tetragonal Pb2SnTiO6 (space group P4mm), at 6 GPa by LAK => volume 13.0 Å³/atom
orthorhombic Sc2InAl2N5 (space group Imm2), Imm2 order with 37% unlike pairs by hybrid DFT (HSE06) => calculated band gap 2.55 eV
rhombohedral Pb4S3Se (space group R-3m), -4.5% biaxial strain in the (0001) plane by hybrid DFT (HSE06) => calculated band gap 0.00 eV
thortveitite (Sc2Si2O7) (space group C2/m), -2% biaxial strain in the (001) plane by DFT-PBE => mean electron mass 2.07 m_e
gamma-Si3N4, at 4.5 GPa by DFT (LDA) => calculated band gap 3.32 eV; vs measured: Si3N4 (γ, spinel, Fd-3m) at ambient pressure: band gap 5.05 eV
hexagonal Na2V3S6Te (space group P-62m) by DFT (r2SCAN) => energy of formation -1.10 eV/atom
tetragonal MnO2 (space group P4_2nm), +2% biaxial strain in the (001) plane, other dimensions held by PET-OMat-S+D3(BJ) (machine-learned potential) => energy relative to the unstrained cell 9.548 meV/atom, mean in-plane stress, positive in tension 7.465 GPa
MgZnO2 (space group R-3m), -1.5% uniaxial strain along [0001] by PET-OMat-S+D3(BJ) (machine-learned potential) => energy relative to the unstrained cell 1.827 meV/atom, uniaxial stress, positive in tension -3.968 GPa
tetragonal Sr3TiO5 (space group I4/mcm) by rigid-ion Morse (force field) => volume 15.7 Å³/atom
trigonal Ga4Se3S (space group P3m1) by MACE-MPA-0+D3(BJ) (machine-learned potential) => lowest optical phonon at the zone centre (negative if imaginary) 21.90 cm⁻¹
stishovite (SiO2), at 2 GPa by DFT-PBEsol (remark: without LO-TO splitting) => top optical phonon 934 cm-1; vs measured: SiO2 (rutile (stishovite), P42/mnm) at ambient pressure: highest zone-centre phonon 967 cm⁻¹ (Raman scattering)
monoclinic CuCrO2 (space group C2/m) by DFT-PBEsol => calculated band gap 1.17 eV; vs measured: CuCrO2 (R-3m): band gap 3.2 eV
cubic LiSrTiH6 (space group F-43m) by hybrid DFT (HSE06) => net moment 0.11 μB/atom
cubic S (space group Pm-3m) by PET-OMat-S (machine-learned potential) => volume 17.2 Å³/atom; vs measured: S (Fddd): volume 25.76 Å³/atom (298 K, diffraction)
tetragonal ZrTiSe4 (space group P-4m2) by PW91 (remark: doubtful: it includes the strain energy of another functional's geometry) => energy of formation -0.91 eV/atom
trigonal CuSb2GaSe5 (space group P3m1) by PET-OMat-S (machine-learned potential) (remark: doubtful: it includes the strain energy of another functional's geometry) => energy of formation -0.22 eV/atom
B2 LaZn, -3% biaxial strain in the (111) plane by DFT (LDA) => lowest optical phonon at the zone centre (negative if imaginary) 107.8 cm⁻¹
tetragonal ZrNbN2 (space group P4/mmm), +3.6% biaxial strain in the (001) plane, other dimensions held by MACE-MPA-0 (machine-learned potential) => energy relative to the unstrained cell 54.30 meV/atom, mean in-plane stress, positive in tension 18.31 GPa
cubic SiGa (space group F-43m) by SevenNet-0 (machine-learned potential) => volume 22.4 Å³/atom
cubic BaCl2 by DFT (r2SCAN) => Poisson's ratio (Hill average) 0.328, longitudinal speed of sound in a polycrystal 3.779 km/s, transverse speed of sound in a polycrystal 1.911 km/s, elastic Debye temperature 198.5 K
monoclinic YGaAl2N4 (space group C2/m), -1% uniaxial strain along [100] by DFT (r2SCAN) => calculated band gap 2.38 eV
orthorhombic InGaAl2Sb4 (space group Pmm2), at 4 GPa by DFT-PBEsol => hole mass (harmonic mean over directions) 0.131 m_e
orthorhombic TaVO4 (space group Cmmm) by DFT (LDA) => net moment 0.31 μB/atom
orthorhombic PtPdZn2 (space group Pmmm) by DFT-PBEsol => lowest optical phonon at the zone centre (negative if imaginary) 95.53 cm⁻¹